Simulation summary

Task: estimate the r2SCAN result for Cu1 Ge3 Sc2 (P-6m2).
Answer: cell volume per atom 17 Å3/atom

Task: estimate the RPA@r2SCAN result for Co1 Si2 (C2/m).
Answer: total energy with respect to the I4/mcm structure -2.75 meV/atom

Q: What does HSE06 give for C1 Pd2 (I4/mcm) (remark: doubtful)?
A: The lowest optical phonon frequency at Γ (imaginary shown as negative) is -323.3 1/cm.

Task: estimate the GFN1-xTB (tight binding) result for Se8 Ta1 W3 (Pmm2).
Answer: cell volume per atom 19 Å3/atom

Task: estimate the HSE06+D3 result for S (C2/c) (pressurized to 6 GPa).
Answer: theoretical minimum vertical band gap 2.996 eV and hole eff. mass (directional harmonic avg.) 1.284 m₀

Q: What does AM05 give for Ag3 Pt4 Sn1 (I4/mmm)?
A: The density of electronic states g(E) within roughly 0.2 eV on either side of the Fermi level is 0.349 states/eV per atom.

Q: What does SCAN give for 6H-SiC?
A: The m_e* is 0.54 m₀.
In the lab, it shows an electron mass of 0.61 m_e (6H).

Task: estimate the PET-OMat-S (machine-learned potential) result for Mn2Rh3Sb (P-3m1) (+3% biaxial strain in the (0001) plane).
Answer: E_strained − E_unstrained 24.50 meV/atom and mean biaxial stress (tension positive) 8.275 GPa

Task: estimate the MS0 result for Ge1 O8 Sr4 Ti1 (Cmmm) (fixed Sr4SiGeO8 cell) (remark: doubtful).
Answer: hole eff. mass (directional harmonic avg.) 1.408 m₀

Task: estimate the PBEsol result for Fe1 Ti5 (C2/m).
Answer: formation energy -0.1 eV per atom

Q: What does SOGGA give for Co5 Ni5 Pd2 (C2/m)?
A: The density of electronic states g(E) within roughly 0.4 eV on either side of the Fermi level is 1.178 states/eV per atom, the spin polarization near the Fermi level is -68.12 % and the largest local magnetic moment (spin contribution) is 1.791 Bohr magnetons.

Task: estimate the HSE06 result for Al1 Cd3 In2 (Cmmm) (-3.6% (001) biaxial strain).
Answer: density of electronic states g(E) within roughly 0.2 eV on either side of the Fermi level 0.296 states/eV per atom

Task: estimate the HSE06 result for Al3 As6 Ga4 In1 Sb2 (Cm).
Answer: theoretical band gap E_g 1.0 eV

Task: estimate the HSE06 result for Sc2S3 (Fddd).
Answer: theoretical minimum vertical band gap 2.038 eV and hole eff. mass (directional harmonic avg.) 0.461 m₀
In the lab, Sc2S3 (Fddd) shows a band gap of 2.53 eV (powder, diffuse reflection spectroscopy).

Task: estimate the HSE03 result for IrCoNi2Si8 (R-3m) (at 6 GPa).
Answer: theoretical band gap E_g 0.0 eV

Q: What does PBEsol give for Cd2 Hg2 Se1 Te3 (P3m1)?
A: The formation energy is -0.3 eV per atom.

Task: estimate the HSE06 result for Co2 Mo1 Nb1 Si4 (P-4m2).
Answer: theoretical band gap E_g 0.0 eV

Task: estimate the PBEsol result for U2RhC2 (I4/mmm).
Answer: density of electronic states g(E) within roughly 0.2 eV on either side of the Fermi level 1.627 states/eV per atom, spin polarization near the Fermi level 54.88 % and largest local magnetic moment (spin contribution) 0.634 Bohr magnetons

Q: What does r2SCAN give for Mo1 N2 Zn1 (P63mc)?
A: The cell volume per atom is 11 Å3/atom.

Task: estimate the LDA result for Hf2ZrTiO8 (P-42m) (remark: doubtful: it includes the strain energy of another functional's geometry).
Answer: formation energy -3.7 eV per atom

Task: estimate the r2SCAN result for B2 ScZn (Pm-3m).
Answer: density of electronic states g(E) within roughly 0.2 eV on either side of the Fermi level 0.768 states/eV per atom and average band velocity magnitude at E_F 4.183 10⁵ m/s

Q: What does r2SCAN give for Al1 In1 Ni2 Ta2 (P-4m2) (fixed Ta2Pt2AlIn cell)?
A: The elastic stiffness c33 is 169.9 GPa, the elastic stiffness c44 is 60.74 GPa, the isotropic Poisson ratio (VRH) is 0.194, the polycrystalline longitudinal sound velocity is 4.325 km/s, the polycrystalline shear wave velocity is 2.664 km/s and the θ_D from the mean sound velocity is 326.9 K.

Task: estimate the r2SCAN+rVV10 result for Zr3HfSe2Te6 (P2/m) (+1.2% biaxial strain in the (010) plane).
Answer: cell volume per atom 31 Å3/atom

Task: estimate the SevenNet-0 (machine-learned potential) result for As1 C4 Nb6 P3 Ti2 (Cm).
Answer: shear modulus (VRH average) 79.42 GPa, polycrystalline Young's modulus (Hill) 209.1 GPa, isotropic Poisson ratio (VRH) 0.316, polycrystalline longitudinal sound velocity 6.704 km/s, polycrystalline shear wave velocity 3.476 km/s and θ_D from the mean sound velocity 483.8 K